Computed values

Compound, Symmetry, System, Method, Remark, Result, measured
beta-molybdenum digermanide, I4/mmm, -3.6% uniaxial strain along [100], HSE06, -, volume per atom 15 Å³ per atom, unstrained MoGe2 (Pnma): volume = 15.65 Å³/atom (diffraction)
Ba₂OsH₆, Fm3̄m, -, HSE06, -, theoretical band gap Eg 3.1 eV, -
CsK₂RbAu₂P₂, Pm, "+2% biaxial strain in the (001) plane, other dimensions held", PBEsol, -, lowest ω_opt(Γ) (< 0 if imaginary) 34.47 cm^-1, -
K2Zn2PAs, P-6m2, -, PET-OMat-S (machine-learned potential), without LO-TO splitting, top zone-centre optical mode 274 cm^-1, -
Co₄Al₃Si, P4/mmm, -, HSE06, doubtful, volume per atom 11 Å³ per atom, -
W₂VMoC₄, R3m, -, BEEF-vdW, -, volume per atom 10 Å³ per atom, -
cubic gallium(III) antimonide, -, +1.2% biaxial strain in the (111) plane, sX-LDA, -, theoretical band gap Eg 0.2 eV, "unstrained GaSb (zinc blende, F-43m): band gap = 0.72 eV (300 K, optical absorption)"
SrPb₅Te₆, C2/m, +1.5% biaxial strain in the (010) plane, HSE06, -, theoretical minimum direct band gap 1.584 eV, -
LiNbO3-type lithium metatantalate, -, at 10 GPa, TPSS, -, theoretical band gap Eg 4.2 eV, LiTaO3 (R3c) at ambient pressure: band gap = 4.8 eV
rock-salt lead monoselenide, -, -, LDA, doubtful: the gap is so narrow that the bands may be crossed or inverted, theoretical minimum direct band gap 0.047 eV, "smallest direct gap = 0.29 eV (rocksalt, 300 K, direct)"
HfTeSe, C2/m, -1.5% biaxial strain in the (100) plane, rVV10, -, lowest ω_opt(Γ) (< 0 if imaginary) 54.98 cm^-1, -
Sc₂SiTe, R3̄m, "+2% biaxial strain in the (10-10) plane, other dimensions held", AM05, -, density of electronic states g(E) within roughly 0.2 eV on either side of the Fermi level 0.219 states/eV per atom; average band velocity magnitude at EF 5.394 10⁵ m/s; strain-induced change in total energy 9.022 meV/atom; ⟨σ∥⟩ (tension positive) 3.100 GPa, -
GeSn₂S₆, R3̄, -, HSE06+D3(BJ), -, elastic tensor component C13 14.02 GPa; elastic tensor component C33 40.00 GPa; elastic tensor component C44 13.25 GPa; Poisson's ratio νH in the Hill approximation 0.234, -
Cu₃Ni₃Sn₂, Fmmm, +1.5% biaxial strain in the (100) plane, PBEsol, doubtful, strain-induced change in total energy 2.684 meV/atom, -
Ga₄AlP₃As₂, R3m, +3% biaxial strain in the (10-10) plane, r2SCAN, without LO-TO splitting, top zone-centre optical mode 412 cm^-1, -
Zr4CuPd3Al4, P2/m, -, r2SCAN, "doubtful: the cells may be in different spin or electronic states, so their differences needn't come from the stated change", formation energy referenced to the Imma phases of ZrCuAl and ZrPdAl -9.293 meV/atom, -